compound	space group	functional	remark	average volume per atom [A^3/atom]	experiment
HP3-silicon(IV) sulfide	-	PET-OMat-S+D3(BJ) (machine-learned potential)	-	21	volume = 21.34 Å³/atom (diffraction)
Sc3BSn	R-3m, rhombohedral	PBEsol	-	20	Sc3BSn (Pm-3m): volume = 19.10 Å³/atom (diffraction)
Be4SeS3	P-43m	PBE	-	15	-
SnSiC2	R3m, rhombohedral	PET-OMat-S (machine-learned potential)	-	13	-
NaLiCa2H2Si2O8	P1, triclinic	PBE	-	12	-
pyrite-type palladium diselenide	-	PET-OMAD-S (machine-learned potential)	-	19	PdSe2 (Pbca): volume = 21.20 Å³/atom (diffraction)
Sb3Se8	R-3	PBE	doubtful: it relaxed to a cell whose proportions differ from the given one's by over 8%	29	-
epsilon-Cu3Sn	Pmmn	MACE-MPA-0 (machine-learned potential)	-	14	volume = 14.05 Å³/atom (diffraction)
D022 NbAl3	I4/mmm	PET-OMAD-S (machine-learned potential)	-	16	-
Ge3Si3N8	P-6	LDA	-	11	-
Ba3SrH6N2Se12	P-6, hexagonal	r2SCAN	-	24	-
Sn4S5Se3	R3m	r2SCAN	-	25	-
SiH	P-3m1, trigonal	r2SCAN+D3(BJ)	-	16	volume = 17.15 Å³/atom (diffraction)
ThCu2Si2	I4/mmm, tetragonal	r2SCAN+D3(BJ)-ATM	-	16	-
Zn4SeS3	Cm, monoclinic	Stillinger-Weber (force field)	-	21	-
Sn2Si7Ge	Cm, monoclinic	PBEsol	-	23	-